DFT results

[r²SCAN+rVV10] BiTeCl (space group Pnma): calculated minimum vertical gap between the valence and conduction bands = 1.56 eV; vs measured: BiTeCl (polar hexagonal layered, P63mc): band gap = 0.7 eV (optical spectroscopy)
[DFT-HSE06] SnGeF₄ (space group #4): calculated minimum vertical gap between the valence and conduction bands = 5.24 eV
[DFT-HSE06] paratellurite (TeO₂): calculated minimum vertical gap between the valence and conduction bands = 4.25 eV, calculated E_gap with SO coupling = 4.09 eV; vs measured: smallest direct gap = 3.79 eV (alpha-TeO2 (paratellurite), powder, diffuse reflectance spectroscopy), optical gap = 3.75 eV (α)
[DFT-HSE06] CdIn₂Se₄ (space group #121): calculated minimum vertical gap between the valence and conduction bands = 1.69 eV, volumetric mass density = 5.31 g/cm^3, ΔE vs. competing phases = -22 meV atom⁻¹; vs measured: CdIn2Se4 (tetragonal pseudocubic, P-42m): density = 5.54 g/cm³; CdIn2Se4 (α, P-42m): smallest direct gap = 1.65 eV (thermoreflectance)
[HSE06+D3] ScOI (space group #129): calculated minimum vertical gap between the valence and conduction bands = 3.83 eV, volumetric mass density = 5.26 g/cm^3
[DFT-HSE06] BiZnAsBr2 (space group Pm): calculated minimum vertical gap between the valence and conduction bands = 1.31 eV
[HSE06+D3] NaPS₂ (space group #15): calculated minimum vertical gap between the valence and conduction bands = 2.58 eV, volumetric mass density = 2.22 g/cm^3
[r²SCAN+rVV10] LaIn₂I₅ (space group #38): calculated minimum vertical gap between the valence and conduction bands = 0.94 eV